Computed values

C3H6ClN3O4 in No. 36 / r²SCAN+rVV10 / gap slope with pressure: 4.2 meV/GPa / computed gap slope with log volume: -0.08 eV / computed least direct gap slope with log volume: -0.75 eV / hydrostatic bulk modulus: 19.9 GPa
Ga2Al4O8(O2) in Pnnm / r2SCAN meta-GGA / gap slope with pressure: 23.1 meV/GPa / computed gap slope with log volume: -3.77 eV / computed least direct gap slope with log volume: -3.84 eV / hydrostatic bulk modulus: 163 GPa
ahlfeldite (NiSeO3·2H2O) / r²SCAN+U / gap slope with pressure: 37.2 meV/GPa / computed gap slope with log volume: -1.96 eV / computed least direct gap slope with log volume: -1.91 eV / log moment slope with log volume: 0.00 / hydrostatic bulk modulus: 52.7 GPa
WMo3Te2Se6 in P-6m2 / r²SCAN+rVV10 / gap slope with pressure: 59.3 meV/GPa / computed gap slope with log volume: -2.24 eV / computed least direct gap slope with log volume: -2.24 eV / hydrostatic bulk modulus: 37.8 GPa
NH4NaMnP2O7·3H2O in No. 9 / r²SCAN+U / gap slope with pressure: 30.3 meV/GPa / computed gap slope with log volume: -1.42 eV / computed least direct gap slope with log volume: -1.63 eV / log moment slope with log volume: 0.01 / hydrostatic bulk modulus: 46.8 GPa
C14H10CdO6 in No. 13 / r²SCAN+rVV10 / gap slope with pressure: -254 meV/GPa / computed gap slope with log volume: 2.75 eV / computed least direct gap slope with log volume: 2.70 eV / hydrostatic bulk modulus: 10.8 GPa
Ag1 Cu1 In2 S4 in No. 82 / r2SCAN meta-GGA / gap slope with pressure: 39.1 meV/GPa / computed gap slope with log volume: -2.60 eV / computed least direct gap slope with log volume: -2.60 eV / hydrostatic bulk modulus: 66.5 GPa
In1 Se6 Y3 in No. 36 / r²SCAN+rVV10 / gap slope with pressure: -23.7 meV/GPa / computed gap slope with log volume: 1.37 eV / computed least direct gap slope with log volume: 2.03 eV / hydrostatic bulk modulus: 58.0 GPa
Cu3RhF9 in Cc / r2SCAN meta-GGA / gap slope with pressure: -29.1 meV/GPa / computed gap slope with log volume: 0.97 eV / computed least direct gap slope with log volume: 1.13 eV / log moment slope with log volume: 0.08 / hydrostatic bulk modulus: 33.4 GPa
Ge1 In2 Li2 Se6 in No. 9 / r²SCAN+rVV10 / gap slope with pressure: -16.3 meV/GPa / computed gap slope with log volume: 0.44 eV / computed least direct gap slope with log volume: 0.44 eV / hydrostatic bulk modulus: 26.8 GPa
Sr(AsF6)2 in I-42d / r2SCAN meta-GGA / gap slope with pressure: -29.5 meV/GPa / computed gap slope with log volume: 0.20 eV / computed least direct gap slope with log volume: 0.09 eV / hydrostatic bulk modulus: 6.6 GPa
NaN3 in R-3m / r2SCAN meta-GGA / gap slope with pressure: -50.7 meV/GPa / computed gap slope with log volume: 1.31 eV / computed least direct gap slope with log volume: 0.79 eV / hydrostatic bulk modulus: 25.8 GPa; vs experimental value: NaN3 (C2/m): bulk modulus 17.56 GPa (equation of state)
Al1 Cu1 Se1 Te1 in No. 9 / r2SCAN meta-GGA / gap slope with pressure: 82.7 meV/GPa / computed gap slope with log volume: -5.20 eV / computed least direct gap slope with log volume: -5.20 eV / hydrostatic bulk modulus: 62.9 GPa
Fe2 O11 V3 Zn1 in No. 2 / r²SCAN+U / gap slope with pressure: -9.3 meV/GPa / computed gap slope with log volume: 0.89 eV / computed least direct gap slope with log volume: 0.84 eV / log moment slope with log volume: 0.02 / hydrostatic bulk modulus: 95.9 GPa
Ag2 P1 Se3 in No. 19 / r2SCAN meta-GGA / gap slope with pressure: 28.9 meV/GPa / computed gap slope with log volume: -0.94 eV / hydrostatic bulk modulus: 32.5 GPa
Cu1 O5 Sr1 Te1 in No. 15 / r2SCAN meta-GGA / gap slope with pressure: 36.6 meV/GPa / computed gap slope with log volume: -3.58 eV / computed least direct gap slope with log volume: -3.31 eV / log moment slope with log volume: -0.12 / hydrostatic bulk modulus: 97.8 GPa
As2 O7 Sr1 Zn1 in No. 14 / r2SCAN meta-GGA / gap slope with pressure: 23.2 meV/GPa / computed gap slope with log volume: -1.41 eV / computed least direct gap slope with log volume: -1.41 eV / hydrostatic bulk modulus: 61.0 GPa
Fe1 Na1 Nb1 Se3 in No. 11 / r2SCAN meta-GGA / gap slope with pressure: -46.4 meV/GPa / computed gap slope with log volume: 1.79 eV / computed least direct gap slope with log volume: 1.71 eV / log moment slope with log volume: 0.55 / hydrostatic bulk modulus: 38.5 GPa
O9 Sr3 Ta2 V1 in No. 164 / r²SCAN+U / gap slope with pressure: -30.0 meV/GPa / computed gap slope with log volume: 4.80 eV / computed least direct gap slope with log volume: 4.02 eV / log moment slope with log volume: 0.44 / hydrostatic bulk modulus: 160 GPa
brenkite (Ca2(CO3)F2) / r2SCAN meta-GGA / gap slope with pressure: 39.2 meV/GPa / computed gap slope with log volume: -2.93 eV / hydrostatic bulk modulus: 74.8 GPa
C16H12O5Zn in P2/c / r²SCAN+rVV10 / gap slope with pressure: -182 meV/GPa / computed gap slope with log volume: 3.10 eV / computed least direct gap slope with log volume: 1.86 eV / hydrostatic bulk modulus: 17.1 GPa
F6 Hg1 Na1 Rb1 in No. 149 / r2SCAN meta-GGA / gap slope with pressure: -19.1 meV/GPa / computed gap slope with log volume: 0.40 eV / computed least direct gap slope with log volume: -0.10 eV / log moment slope with log volume: 0.02 / hydrostatic bulk modulus: 21.1 GPa
La2 Mg1 O6 Ti1 in No. 14 / r2SCAN meta-GGA / gap slope with pressure: 7.1 meV/GPa / computed gap slope with log volume: -1.12 eV / computed least direct gap slope with log volume: -1.12 eV / hydrostatic bulk modulus: 157 GPa
Co1 Mn1 O6 Te1 in No. 102 / r²SCAN+U / gap slope with pressure: 12.2 meV/GPa / computed gap slope with log volume: -2.45 eV / computed least direct gap slope with log volume: -3.72 eV / log moment slope with log volume: 0.32 / hydrostatic bulk modulus: 202 GPa
K1 Mg1 O9 P3 in No. 188 / r2SCAN meta-GGA / gap slope with pressure: 60.3 meV/GPa / computed gap slope with log volume: -3.86 eV / computed least direct gap slope with log volume: -4.33 eV / hydrostatic bulk modulus: 64.0 GPa
Au1 Cl2 in No. 2 / r²SCAN+rVV10 / gap slope with pressure: -80.6 meV/GPa / computed gap slope with log volume: 1.44 eV / computed least direct gap slope with log volume: 0.40 eV / hydrostatic bulk modulus: 17.9 GPa
orthorhombic SrPbO3 in Pnma / r2SCAN meta-GGA / gap slope with pressure: 24.4 meV/GPa / computed gap slope with log volume: -3.02 eV / computed least direct gap slope with log volume: -3.02 eV / hydrostatic bulk modulus: 124 GPa
MgTaMoO6 in P42nm / r²SCAN+U / gap slope with pressure: -4.2 meV/GPa / computed gap slope with log volume: 0.83 eV / computed least direct gap slope with log volume: 0.75 eV / log moment slope with log volume: 0.40 / hydrostatic bulk modulus: 196 GPa
B6 Ga4 O15 in No. 146 / r2SCAN meta-GGA / gap slope with pressure: 74.2 meV/GPa / computed gap slope with log volume: -6.49 eV / hydrostatic bulk modulus: 87.5 GPa
S1 Se7 Y4 in No. 1 / r2SCAN meta-GGA / gap slope with pressure: -67.7 meV/GPa / computed gap slope with log volume: 5.05 eV / computed least direct gap slope with log volume: 2.99 eV / hydrostatic bulk modulus: 74.6 GPa
BiGaSe3 in Ama2 / r²SCAN+rVV10 / gap slope with pressure: 9.8 meV/GPa / computed gap slope with log volume: -0.22 eV / computed least direct gap slope with log volume: 2.42 eV / hydrostatic bulk modulus: 22.8 GPa
BaAu2GeS4 in C2221 / r2SCAN meta-GGA / gap slope with pressure: -129 meV/GPa / computed gap slope with log volume: 4.06 eV / computed least direct gap slope with log volume: 3.62 eV / hydrostatic bulk modulus: 31.5 GPa